First-principles data

At the HSE level, W2O5Cl2 in Cmm2 shows a calculated minimum vertical gap between the valence and conduction bands of 2.67 eV.
According to r²SCAN, MoO₂F₂ (molybdenum difluoride dioxide) in Cc, #9 has a calculated minimum vertical gap between the valence and conduction bands of 3.74 eV.
According to HSE, cubic rubidium perchlorate has a calculated minimum vertical gap between the valence and conduction bands of 7.24 eV.
According to HSE, NaTiVO₅ in Cc, #9 has a calculated minimum vertical gap between the valence and conduction bands of 4.13 eV.
According to HSE06+D3, Hg₃ZrS₂Cl₆ in P2₁/c, #14 has a calculated minimum vertical gap between the valence and conduction bands of 4.10 eV, a calculated band-gap energy (incl. SOC) of 3.93 eV, a crystal density of 5.24 g cm⁻³ and an E_hull (compound itself excluded from the hull) of -30 meV per atom. Measurements on Hg3ZrS2Cl6 (monoclinic) find a density of 5.13 g/cm³ (X-ray density).
At the HSE level, Ag₂SrSnS₄ in I222, #23 shows a calculated minimum vertical gap between the valence and conduction bands of 1.85 eV.
At the HSE level, BaMgBiH in P3m1, #156 shows a calculated minimum vertical gap between the valence and conduction bands of 2.23 eV.
At the HSE level, MoB₂O₆ in Cm, #8 shows a calculated minimum vertical gap between the valence and conduction bands of 4.68 eV.
At the HSE level, PtGeSe in Pca2₁, #29 shows a calculated minimum vertical gap between the valence and conduction bands of 1.55 eV, a crystal density of 10.48 g cm⁻³ and an E_hull (compound itself excluded from the hull) of -172 meV per atom. Experimentally, it has a density of 10.57 g/cm³ (X-ray density).
According to HSE, Ba₂HgO₃ in R3̄m, #166 has a calculated minimum vertical gap between the valence and conduction bands of 3.48 eV.
At the HSE level, BaAl(BO₃)F₂ (BABF) in P6₃/m, #176 shows a calculated minimum vertical gap between the valence and conduction bands of 8.52 eV. Experiment gives BaAl(BO3)F2 (P-62c) an optical gap of 7.52 eV (UV absorption edge).
According to HSE, NaSbTe₂ in R3̄m, #166 has a calculated minimum vertical gap between the valence and conduction bands of 1.51 eV, a crystal density of 5.27 g cm⁻³ and an E_hull (compound itself excluded from the hull) of 8 meV per atom. Experimentally, NaSbTe2 (alloy, Fm-3m) has a band gap of 0.47 eV. Experimentally, NaSbTe2 (cubic, Fm-3m) has a density of 5.24 g/cm³ (X-ray density, metastable, quenched).